Computed values

We ran r2SCAN on Ti₄IrPt in P4/mmm and found that its volume is 15.5 Å³/atom.
We ran PBEsol on Sr6ZrO8 in Fm-3m and found that its volume is 17.1 Å³/atom.
When tellurium in Fmmm is calculated with BEEF-vdW, the volume is 33.3 Å³/atom. In the lab, Te (P3121) shows a volume of 34.00 Å³/atom (diffraction).
When cubic boron phosphide (-1% [110] uniaxial strain) is calculated with PBE0, the volume is 11.4 Å³/atom. Experiment gives unstrained BP (F-43m) a volume of 11.77 Å³/atom (diffraction).